Formula; Space group; System; Functional; Remark; Result; experiment
ScNbO4 (scandium niobium oxide); P-4m2; under 3 GPa; DFT-LDA; -; computed minimum vertical band gap 2.104 eV; ScNbO4 (monoclinic wolframite-type, P2/c) at ambient pressure: band gap = 4.8 eV (powder, UV-vis diffuse reflectance)
Al2Mo; Fm-3m; on the lattice of Al2Cu; DFT (PBEsol); doubtful; largest single-site spin moment (m_max) 0.299 Bohr magnetons; -
monoclinic FeNbO4; P2/c; -; HSE06 hybrid DFT; not the ground state; magnetic moment 0.83 Bohr magnetons per atom; -
YSc2N3 (yttrium scandium nitride); P-3m1; -; LDA (VWN); -; D(E) averaged from about 0.4 eV below to about 0.4 eV above E_F 0.043 states/eV per atom; -
Li2MnFeO4 (lithium manganese iron oxide); P2; (001) biaxial strain, ε = -0.5%; DFT (PBEsol); -; largest single-site spin moment (m_max) 3.694 Bohr magnetons; -
In3AlO6; R3; -; HSE06@PBE; -; computed minimum vertical band gap 3.491 eV; -
α-ZrSi; -; -; PBEsol+SOC; -; computed band-gap energy 0.00 eV; band gap = 0 eV (B27, metallic, no gap)
Zn6WO8; Fm-3m; at 6 GPa; r2SCAN+rVV10; -; V/N 10.3 Å³/atom; -
Na2MgGeO4; C2/m; -; DFT (PBEsol); -; "unit cell dimension a 10.81 Å; cell parameter along the b axis 2.989 Å; c-axis length 5.177 Å; mass per unit volume 4.172 g/cm^3; nearest-neighbor distance averaged over all atoms 2.044 Å; angle between the a and c axes of the conventional cell 100.1 degrees"; -
orthorhombic Ag3Sn; -; -; DFT-LDA; -; D(E) averaged from about 0.2 eV below to about 0.2 eV above E_F 0.264 states/eV per atom; -
GaN (gallium nitride); -; (0001) biaxial strain, ε = +2%; HSE06@PBE; -; computed minimum vertical band gap 2.922 eV; unstrained GaN (hexagonal, P63mc): band gap = 3.4 eV
cubic TiO2; Fm-3m; -; DFT (PBEsol); -; "Hill shear modulus 87.64 GPa; Hill-averaged Young's modulus 237.2 GPa; elastic constant C11 629.7 GPa; elastic constant C12 89.43 GPa; elastic constant C44 31.31 GPa"; "TiO2 (P42/mnm): shear modulus = 111.5 GPa (polycrystal, 298 K, density 4250 kg/m3, read from graph); TiO2 (phase not stated): Young's modulus = 280 GPa (typical, dense ceramic)"